First-principles data

r²SCAN run on (100)-oriented rock-salt tantalum carbide surface, slab: large finished: ΔE_ads(CO) at the r²SCAN level = -0.856 eV
r²SCAN run on (013)-oriented LiAlTiO₄ surface (Imma) finished: surface formation energy = 1.46 J m-2
HSE06 run on Ca₃MgO₄ (Pm-3m) finished: calculated smallest direct band-gap energy E_g,dir = 5.02 eV, theoretical density = 3.37 g/cm³, energy above the lowest-energy combination of other phases = 113 meV/atom
r2SCAN+rVV10 run on L12 AgAu3 (Pm-3m) finished: B_0 = 153 GPa
r2SCAN+U run on KLi₃Fe(C₂O₄)₃ (R-3c) finished: shear modulus = 9 GPa, elastic modulus = 24 GPa
HSE06 with spin-orbit coupling where it matters, averaged at 300 K, over all directions run on BaZnAsF (P4/nmm) finished: HSE06 mean hole effective mass m_h* = 0.55 mₑ
r²SCAN run on ScNbFe₄ (F-43m) finished: E_f = -0.10 eV/atom
r2SCAN+DMFT at 600 K with a fixed double counting run on Mn₂Ga₂Si (P-3m1), double counting: fixed, kelvin: 600 finished: proportion of states on the magnetic ions at the poorer edge of the DMFT band gap, defined as 0 if the gap is absent or set by a broad band = 0.00 %
r2SCAN+rVV10 run on CuAl₅ (P4/mmm) finished: E_f = -0.05 eV/atom
HSE06 run on Ba₂(O₂)F₂ (C2/m) finished: calculated energy band gap = 5.07 eV
r2SCAN+rVV10 run on cubic Sr2Si (Fm-3m) finished: E_f = -0.46 eV/atom [experiment: Sr2Si (Pnma): formation enthalpy = -119.1 kJ/mol (powder, 298 K, Knudsen effusion mass spectrometry and weight loss)]
r²SCAN run on Ni₂NbAl (Fm-3m) finished: lowest antisite pair formation energy = 1.35 eV
r2SCAN+rVV10 run on HgIn₄Te₂Se (P2/m) finished: net magnetization = 0.00 Bohr magnetons per atom
r²SCAN run on Al2Se3 (Cc) finished: shear modulus = 24 GPa, elastic modulus = 58 GPa
r²SCAN run on BaLaZnRuO₆ (P1) finished: max. atomic moment = 1.53 μ_B, magnetization = 0.00 T, magnetic energy difference ΔE = E_other − E_FM (lowest-energy other order) = -22 meV per magnetic atom
r²SCAN run on NiAs-type vanadium phosphide finished: E_f = -0.92 eV/atom [experiment: formation enthalpy = -255.2 kJ/mol (298 K)]